Compound & Symmetry & Case & Functional & Result & experiment \\
\hline
tin dioxide & - & sheet & PBE+D3(BJ) & electron affinity χ 5.73 eV & - \\
aluminum thiophosphate & No. 23 & - & r2SCAN+D3(BJ) & first-shell S bond distance (max.) 2.249 angstrom & - \\
Na$_4$LiBr$_5$ & No. 139 & +1% uniaxial strain along [001], other dimensions held & DFT-PBE & mean NN distance 2.912 angstrom; shortest Li–X distance (X in the first shell) 2.827 angstrom; first-shell Li bond distance (max.) 2.983 angstrom & - \\
matlockite-type BaFI & - & - & PET-MAD-S 1.6 (machine-learned potential) & atomic volume 29.3 Å3/atom & volume 28.74 Å³/atom (diffraction) \\